Simulation summary

PBE0 gives the barium silver nitride BaAgN [C2/c] a theoretical band gap of 1.83 eV. PBEsol+D3 gives GeCl2Br2 [C2/c] a theoretical band gap of 2.61 eV. mBEEF predicts that caesium niobate (CsNbO3) [R3m] has a theoretical band gap of 4.02 eV. DFT-LDA predicts that SiSSe [Pmm2] has a theoretical band gap of 0.46 eV. GW (G₀W₀@HSE06) gives Sc2Si4O11 [P-1] ([100] axis strained uniaxially by +0.8%) a theoretical band gap of 7.72 eV. DD-PBE0 predicts that C2H12B2N2 [P21/c] has a theoretical band gap of 9.51 eV. GW (G₀W₀@PBEsol) gives the gallium niobium fluoride GaNbF8 [Cmmm] a theoretical band gap of 7.78 eV. AM05 gives V2Pt3 intermetallic [Cmcm] (cell parameters taken from V2Ni3) a theoretical band gap of 0.00 eV. HSE06 hybrid DFT gives Fe5Ni6Sn [C2/m] a theoretical band gap of 0.00 eV. HSE06 hybrid DFT predicts that KLaZrSnO6 [P-42_1m] has a theoretical band gap of 4.57 eV. OFR2 predicts that YSc2Ge4 [Immm] (on the lattice of YSc2Si4) has a theoretical band gap of 0.00 eV. r²SCAN50 predicts that calcium telluride (CaTe) [Pm-3m] (under 1.5 GPa) has a theoretical band gap of 2.41 eV. Measurements on CaTe (Fm-3m) at ambient pressure find an optical gap of 4.1 eV.